First-principles data

## Ni₇Cd (space group Fm3̄m), using the Ni₇Zn cell parameters
r2SCAN results
DOS near E_F (about ±0.2 eV): 0.977 states/eV per atom
spin polarisation of the electronic states near the Fermi level: -70.38 %
maximum spin magnetic moment on a single atom: 0.736 μ_B

## Lu₂PBi (space group P4/nmm)
HSE06 results
DOS near E_F (about ±0.2 eV): 0.095 states/eV per atom

## Sc₄RhCo₂Hg (space group R3̄m), biaxially strained by +2.4% in the (0001) plane, cell otherwise fixed
PBEsol results
DOS near E_F (about ±0.2 eV): 0.669 states/eV per atom
spin polarisation of the electronic states near the Fermi level: -6.25 %
maximum spin magnetic moment on a single atom: 0.593 μ_B
strain energy per atom: 15.11 meV per atom
average in-plane normal stress (+ tensile, − compressive): 5.678 GPa

## NbVB6 (space group Cm)
r2SCAN results
DOS near E_F (about ±0.2 eV): 0.138 states/eV per atom

## Mn₂IrCo₂PtAl₂ (space group P4̄m2)
HSEsol results
DOS near E_F (about ±0.2 eV): 0.323 states/eV per atom
spin polarisation of the electronic states near the Fermi level: -18.63 %
maximum spin magnetic moment on a single atom: 3.858 μ_B

## CoNiInSb (space group Pmma), (100) biaxial strain, ε = -1.5%
PBEsol+SOC results
DOS near E_F (about ±0.2 eV): 0.785 states/eV per atom
maximum spin magnetic moment on a single atom: 0.468 μ_B
maximum absolute site-resolved orbital moment m_orb: 0.040 μ_B

## Ni₅Si (space group C2/m)
WC results
DOS near E_F (about ±0.2 eV): 1.226 states/eV per atom
spin polarisation of the electronic states near the Fermi level: -24.18 %
maximum spin magnetic moment on a single atom: 0.183 μ_B

## fcc Li
r2SCAN-L results
DOS near E_F (about ±0.2 eV): 0.482 states/eV per atom
Fermi velocity averaged over the Fermi surface: 8.054 10⁵ m/s
energy relative to the body-centred cubic (bcc) structure: -12.43 meV per atom

## U₂NiZnSn₂ (space group P6̄m2), (0001) biaxial strain, ε = +3%
PBEsol+SOC results
DOS near E_F (about ±0.2 eV): 1.510 states/eV per atom
maximum spin magnetic moment on a single atom: 2.212 μ_B
maximum absolute site-resolved orbital moment m_orb: 1.042 μ_B

## TaNi₂ (space group Cmmm)
r2SCAN results
DOS near E_F (about ±0.2 eV): 1.115 states/eV per atom

## Ba2RuFeO6 (space group Fm-3m), -1.5% uniaxial strain along [111]
v2-sregTM results
DOS near E_F (about ±0.2 eV): 0.510 states/eV per atom
spin polarisation of the electronic states near the Fermi level: 68.46 %
maximum spin magnetic moment on a single atom: 3.895 μ_B

## Rh₅Co (space group P3̄m1)
PBEsol results
DOS near E_F (about ±0.2 eV): 1.281 states/eV per atom
spin polarisation of the electronic states near the Fermi level: -6.80 %
maximum spin magnetic moment on a single atom: 1.676 μ_B

## Ge₂Ga₂Se₅ (space group P3̄m1)
r2SCAN+rVV10 results
DOS near E_F (about ±0.2 eV): 0.152 states/eV per atom

## Hf₃V₂In₃ (space group Immm)
HSE03 results
DOS near E_F (about ±0.2 eV): 0.700 states/eV per atom

## Hf₅Ga₂C₃ (space group R3̄m), (101̄0) biaxial strain, ε = -0.8%
PBEsol results
DOS near E_F (about ±0.2 eV): 0.262 states/eV per atom
strain energy per atom: 2.298 meV per atom
average in-plane normal stress (+ tensile, − compressive): -2.964 GPa

## BaRu₂Ge₂ (space group Fddd)
vdW-DF-cx results
DOS near E_F (about ±0.2 eV): 0.298 states/eV per atom

## Au3Ag4 (space group I4/mmm)
MS-B86bl results
DOS near E_F (about ±0.2 eV): 0.267 states/eV per atom

## TiIr₂Al₅ (space group I4/mmm)
HSE06 results
DOS near E_F (about ±0.2 eV): 0.332 states/eV per atom
isotropic shear modulus μ (Hill approximation): 98.91 GPa
Hill-averaged Young's modulus: 243.9 GPa
C11: 284.1 GPa
C12: 108.6 GPa
C13: 92.22 GPa

## PdCuAuIn (space group Pmmm), under 1.5 GPa pressure
PBEsol results
DOS near E_F (about ±0.2 eV): 0.357 states/eV per atom
Fermi velocity averaged over the Fermi surface: 7.718 10⁵ m/s

## EuAuBi (space group P6₃/mmc)
r2SCAN results
remark: doubtful: the average over energy may be far from the value at the Fermi level itself, and can even change the other way
DOS near E_F (about ±0.2 eV): 0.632 states/eV per atom
spin polarisation of the electronic states near the Fermi level: 92.81 %

## Mn₂AlB₂ MAB phase, -2% [001] uniaxial strain
HISS results
remark: doubtful: the run may have ended in a false, metastable or unconverged electronic or spin state
DOS near E_F (about ±0.2 eV): 0.164 states/eV per atom
spin polarisation of the electronic states near the Fermi level: -14.96 %
maximum spin magnetic moment on a single atom: 0.931 μ_B
strain energy per atom: 5.956 meV per atom
σ_uniaxial (tensile > 0): -11.54 GPa
measured: unstrained Mn2AlB2 (Cmmm): ordered moment = 0.71 μB (for Mn, 1.6 K, neutron powder diffraction)

## Hf₂MoSe₂Te₄ (space group P3m1)
r2SCAN+rVV10 results
DOS near E_F (about ±0.2 eV): 0.274 states/eV per atom

## RuCu3Al3 (space group R3m)
AM05 results
DOS near E_F (about ±0.2 eV): 0.554 states/eV per atom

## AgHgAl2O4 (space group P-6m2), on the lattice of AgAuAl2O4
r2SCAN results
DOS near E_F (about ±0.2 eV): 0.354 states/eV per atom